HSE06 predicts that Co4MnSe8 (F-43m) has a calculated band gap of 0.00 eV.
HSE06 predicts that Ga₂Fe₂Bi₂O₉ (Pbam) has a calculated band gap of 3.16 eV.
HSE06 predicts that RuCa₂LiO₆ (P2₁/c) has a calculated band gap of 0.93 eV.
HSE06 predicts that C₂₀H₂₃N₃O₆S₂ (P1) has a calculated band gap of 1.50 eV.
HSE06 gives MgNaSbS₃ (P2₁/m) a calculated band gap of 1.95 eV.
HSE06 predicts that Rb3PtP2 (C2/c) has a calculated band gap of 0.00 eV.
r2SCAN gives GaCu₂Mg (P6₃/mmc) a calculated band gap of 0.00 eV.
As measured, AgF2 (alpha-AgF2, Pbca) has a band gap of 2.2 eV (ceramic, spectroscopic ellipsometry). r2SCAN+rVV10 predicts that argentic fluoride (AgF₂) (Cmce) has a calculated band gap of 0.78 eV.
r2SCAN predicts that GaZn₃ (Pm3̄m) has a calculated band gap of 0.00 eV.
r2SCAN predicts that MgCa₄Sr (Pmma) has a calculated band gap of 0.00 eV.
HSE06 gives VCr₄TlS₈ (Cm) a calculated band gap of 2.02 eV.
HSE06 gives SrScSi4N7 (P63mc) a calculated band gap of 4.34 eV.
HSE06 gives UCaKCl₆ (P3̄1c) a calculated band gap of 3.33 eV.
HSE06 gives CuCaSrTe₃ (Cmcm) a calculated band gap of 0.00 eV.
r2SCAN gives AuGdSi (P6₃/mmc) a calculated band gap of 0.00 eV.
HSE06 predicts that FeZnAs₂O₇ (P2₁/c) has a calculated band gap of 2.11 eV.